Calculated properties

formula	space group	system	theory	calculated electronic band gap [eV]	experimental value
IrNi5	C2/m	(100) surface, 15.0 Å film	HSE06 hybrid DFT	0.0	-
(11-20)-oriented Co<sub>2</sub>AuCu<sub>3</sub>Sn<sub>6</sub> surface	P312	slab thickness = 7.0 Å	HSE06 hybrid DFT	0.0	-
CrSeI	P2<sub>1</sub>/m	-	HSE06 hybrid DFT	1.4	-
(100)-oriented Ba<sub>3</sub>MgGe<sub>2</sub> surface	Ibam	slab thickness = 11.5 Å	HSE06 hybrid DFT	0.0	-
Cr<sub>2</sub>ZrS<sub>4</sub>	-	(001)-oriented film, ≈11-Å-thick layer with the outermost S substituted by Te, indices in the ordered crystal's lattice basis	DFT (PBEsol)	0.0	-
SnH<sub>2</sub>F<sub>2</sub>	P2<sub>1</sub>	two-dimensional structure, 1 ML	HSEsol	5.3	-
CaZn<sub>2</sub>AlSi	-	(100)-oriented film, ~12 Å thick ({100} of the parent tetragonal lattice), outermost Ca replaced by Sr	DFT (PBEsol)	0.0	-
La<sub>4</sub>Ag<sub>6</sub>CuNi	Fmm2	-	LAK	0.0	-
L12 AlCu<sub>3</sub>	Pm-3m	-	DFT (PBEsol)	0.0	-
RhNiP	P-62m	-	optB88-vdW	0.0	-
thortveitite-type lutetium disilicate	-	-	HSE06 hybrid DFT	6.5	optical gap 7.15 eV (10 K, exciton peak in synchrotron VUV luminescence excitation)
Hf3Si2	P4/mbm	(101) surface, 9.6 Å film	HSE06 hybrid DFT	0.0	-